{"formula": "3R-tungsten disulfide", "sg": "No. 160", "case": "-2.25% biaxial strain in the (0001) plane, other dimensions held", "observed": "WS2 (single layer, P63/mmc): hole mass = 0.4 m_e (monolayer, film, 110 K, ARPES)", "xc": "GFN1-xTB (tight binding)", "directionally averaged hole effective mass (harmonic mean) [m0]": 0.658, "E_strain [meV per atom]": 13.88, "mean in-plane stress (negative in compression) [GPa]": -6.123}